First-principles data

formula	symmetry	functional	remark	result	experimental value
manganese(II) bromide	P-3m1, trigonal	PBE+U	-	spin moment of Mn 4.59 μB	ordered moment 5 μB (CdI2 type, for Mn)
CuAl2-type dimanganese boride	-	B3LYP	-	spin moment of Mn 3.40 μB; spin moment of B 0.38 μB	-
pyrophanite (MnTiO3)	R-3	r2SCAN+D3	D3 may have made this false	spin moment of Mn 4.06 μB	ordered moment 4.529 μB (for Mn, 5 K, neutron powder diffraction)
hauerite (manganese disulfide)	-	SCAN	-	spin moment of Mn 4.27 μB	ordered moment 5 μB (pyrite, for Mn)
MnCu6La4S10	P-1, triclinic	r2SCAN+D4	-	spin moment of Mn 4.32 μB	-
blythite (Mn5Si3O12)	-	r2SCANh	-	spin moment of Mn 4.38 μB	-
rock-salt manganese sulfide	-	revPBE+D3	D3 may have made this false	spin moment of Mn 4.00 μB	ordered moment 5 μB (α, for Mn, 4.2 K)
h-lutetium manganite	P6_3cm, hexagonal	HSE06+D3	-	spin moment of Mn 3.22 μB	ordered moment 3.3 μB (for Mn, 10 K, neutron powder diffraction)
MnRu2Ge	Fm-3m, cubic	rev-vdW-DF2	-	spin moment of Mn 2.98 μB	ordered moment 3.8 μB (for Mn, neutron diffraction)
cesium manganese bromide	P6_3/mmc, hexagonal	MS2	-	spin moment of Mn 4.44 μB	ordered moment 3.5 μB (CsNiCl3 type, for Mn, 4.5 K)
Bi2MnTe4	R-3m	PBE+D3	D3 may have made this false	spin moment of Mn 4.17 μB	ordered moment 4.04 μB (for Mn, 10 K, neutron powder diffraction)
h-holmium manganite	-	B3LYP	4f moments left out	spin moment of Mn 3.21 μB	ordered moment 3.5 μB (hexagonal, for Mn, 4.2 K)
Mn2O3	Pbca	r2SCAN+D4	-	spin moment of Mn 3.29 μB	ordered moment 4.2 μB (for Mn, 2 K, neutron powder diffraction)
CdCl2-type manganese(II) chloride	-	optB88-vdW	-	spin moment of Mn 4.34 μB	-
Ga4Mn	Im-3m, cubic	optB86b-vdW	-	spin moment of Mn 1.15 μB	ordered moment 0.8 μB (for Mn, at 1.5 K, by neutron powder diffraction, on a polycrystal)
orthorhombic terbium manganite	-	r2SCAN+U	4f moments left out	spin moment of Mn 3.34 μB	ordered moment 3.95 μB (for Mn, the largest moment in an elliptical cycloid, at 12 K, by neutron diffraction, on a powder)